Computed values

At the HSE06 level, trigonal IrPtCu2Al4 [No. 156] shows a N(E) within ~0.2 eV of EF of 0.233 states/eV per atom.
According to WC, rhombohedral Y4PdZn2Al [No. 166] has a N(E) within ~0.2 eV of EF of 0.654 states/eV per atom.
According to optB88-vdW, trigonal SnPtS2Te2 [No. 156] has a N(E) within ~0.2 eV of EF of 0.287 states/eV per atom.
According to HSE06, tetragonal CaScSe2 [No. 123] has a N(E) within ~0.2 eV of EF of 0.324 states/eV per atom and a mean Fermi velocity ⟨vF⟩ of 6.689 10⁵ m/s.
At the r2SCAN+SOC level, orthorhombic Ga5N4As [No. 44] shows a N(E) within ~0.2 eV of EF of 0.047 states/eV per atom.
At the r2SCAN level, orthorhombic Ti2ZnGe3 [No. 38] (-1% biaxial strain in the (100) plane) shows a N(E) within ~0.2 eV of EF of 0.471 states/eV per atom, a total energy per atom referenced to zero strain of 2.023 meV per atom and an average of the two in-plane principal stresses (tension taken as positive) of -2.125 GPa.
According to HSE12s+SOC, rhombohedral Ti2Ag2C [No. 166] has a N(E) within ~0.2 eV of EF of 0.327 states/eV per atom.
According to PBEsol+SOC, HfPtAg [I4mm] has a N(E) within ~0.2 eV of EF of 0.349 states/eV per atom.
At the r2SCAN level, trigonal Ni2In3 [No. 164] (-1% biaxial strain in the (11-20) plane) shows a N(E) within ~0.2 eV of EF of 0.314 states/eV per atom, a total energy per atom referenced to zero strain of 2.309 meV per atom and an average of the two in-plane principal stresses (tension taken as positive) of -2.065 GPa.
At the r2SCAN level, hexagonal PdZn3 [No. 194] shows a N(E) within ~0.2 eV of EF of 0.274 states/eV per atom.
At the LDA level, ZrV2N [P4/nmm] shows a N(E) within ~0.2 eV of EF of 0.845 states/eV per atom.
According to PBEsol, γ′-trinickel aluminide (+3.6% biaxial strain in the (110) plane) has a N(E) within ~0.2 eV of EF of 0.949 states/eV per atom, a mean Fermi velocity ⟨vF⟩ of 2.292 10⁵ m/s, a near-EF spin polarization of -40.88 %, a largest local magnetic moment (spin contribution) of 0.260 μ_B, a total energy per atom referenced to zero strain of 33.66 meV per atom and an average of the two in-plane principal stresses (tension taken as positive) of 12.97 GPa. As measured, unstrained Ni3Al (cubic Cu3Au type (L1_2), Pm-3m) has an ordered moment of 0.075 μB (for Ni, magnetisation).
According to HSE06, Zn4BiTeSBr [I-4m2] has a N(E) within ~0.2 eV of EF of 0.139 states/eV per atom.
According to rev-vdW-DF2, trigonal TiMoS2Te2 [No. 156] (+4.5% shear strain between [11-20] and [0001]) has a N(E) within ~0.2 eV of EF of 0.373 states/eV per atom.
According to LDA, Zn2InN [R-3m] has a N(E) within ~0.2 eV of EF of 0.263 states/eV per atom and a mean Fermi velocity ⟨vF⟩ of 5.910 10⁵ m/s.
At the optPBE-vdW level, SrRh2B2N [I4/mmm] (at 10 GPa) shows a N(E) within ~0.2 eV of EF of 0.244 states/eV per atom.
At the vdW-DF-cx level, tetragonal BaNiSn3 [No. 107] shows a N(E) within ~0.2 eV of EF of 0.364 states/eV per atom.
At the PBEsol level, tetragonal Nb7Ir [No. 139] (on the lattice of V7Ir) shows a N(E) within ~0.2 eV of EF of 0.574 states/eV per atom.
At the WC level, MgAgZn2 [I4/mmm] shows a N(E) within ~0.2 eV of EF of 0.263 states/eV per atom and a mean Fermi velocity ⟨vF⟩ of 10.32 10⁵ m/s.
According to vdW-DF3-opt2, tetragonal HfNbO4 [No. 119] (at 8 GPa) has a N(E) within ~0.2 eV of EF of 0.698 states/eV per atom.
At the LAK level, MgHf2Zr [P4mm] shows a N(E) within ~0.2 eV of EF of 0.965 states/eV per atom and a mean Fermi velocity ⟨vF⟩ of 2.641 10⁵ m/s.
At the MS-PBEl level, hexagonal NbIrCo [No. 194] (+3.6% uniaxial strain along [11-20]) shows a N(E) within ~0.2 eV of EF of 0.753 states/eV per atom, a total energy per atom referenced to zero strain of 19.04 meV per atom and a uniaxial stress (tension positive) of 12.26 GPa.
At the LDA level, orthorhombic Mg2GaSi [No. 38] (-0.75% uniaxial strain along [100]) shows a N(E) within ~0.2 eV of EF of 0.222 states/eV per atom, a mean Fermi velocity ⟨vF⟩ of 8.341 10⁵ m/s, a total energy per atom referenced to zero strain of 0.417 meV per atom and a uniaxial stress (tension positive) of -0.937 GPa.
According to PBEsol+SOC, tetragonal PdNiGe [No. 129] has a N(E) within ~0.2 eV of EF of 0.170 states/eV per atom.
According to r2SCAN, orthorhombic TiPt [No. 63] (remark: doubtful: it relaxed to a cell whose proportions differ from the given one's by over 8%) has a N(E) within ~0.2 eV of EF of 0.362 states/eV per atom, a mean Fermi velocity ⟨vF⟩ of 3.231 10⁵ m/s, a ħω_p (directional average) of 3.003 eV and a ρ × λ (directional average) of 28.67 10⁻¹⁶ Ω m².
At the HSE12s level, L12 MnNi3 (-1.6% biaxial strain in the (001) plane) shows a N(E) within ~0.2 eV of EF of 0.298 states/eV per atom, a near-EF spin polarization of -38.52 %, a largest local magnetic moment (spin contribution) of 4.211 μ_B, a total energy per atom referenced to zero strain of -34.58 meV per atom and an average of the two in-plane principal stresses (tension taken as positive) of 3.441 GPa. Measurements on unstrained MnNi3 (Pm-3m) find an ordered moment of 3.2 μB (for Mn, ordered alloy).
At the PBEsol+SOC level, corundum vanadium trioxide shows a N(E) within ~0.2 eV of EF of 0.311 states/eV per atom, a largest local magnetic moment (spin contribution) of 1.010 μ_B and a magnitude of the largest atomic orbital magnetic moment of 0.011 μ_B. Measurements on it find an ordered moment of 1.2 μB (for V).
At the HSE06 level, Cu3AlS4 [I-42m] shows a N(E) within ~0.2 eV of EF of 0.589 states/eV per atom.
At the PBEsol level, cubic Lu2AgSn [No. 225] shows a N(E) within ~0.2 eV of EF of 0.968 states/eV per atom, a mean Fermi velocity ⟨vF⟩ of 3.061 10⁵ m/s, an isotropic shear modulus μ (Hill approximation) of 21.04 GPa, a polycrystalline Young's modulus (Hill) of 57.88 GPa, an elastic modulus C11 of 86.13 GPa and an elastic modulus C12 of 73.34 GPa.
At the optB88-vdW level, monoclinic ordered Sc2S0.5Se2.5 [No. 12] shows a N(E) within ~0.2 eV of EF of 0.130 states/eV per atom.
According to AM05, hexagonal YSc3 [No. 194] has a N(E) within ~0.2 eV of EF of 1.973 states/eV per atom.
At the SCAN+rVV10 level, hexagonal SrCo3Ga2 [No. 191] (on the lattice of SrIr3Ga2) shows a N(E) within ~0.2 eV of EF of 0.897 states/eV per atom, a near-EF spin polarization of -61.52 % and a largest local magnetic moment (spin contribution) of 1.577 μ_B.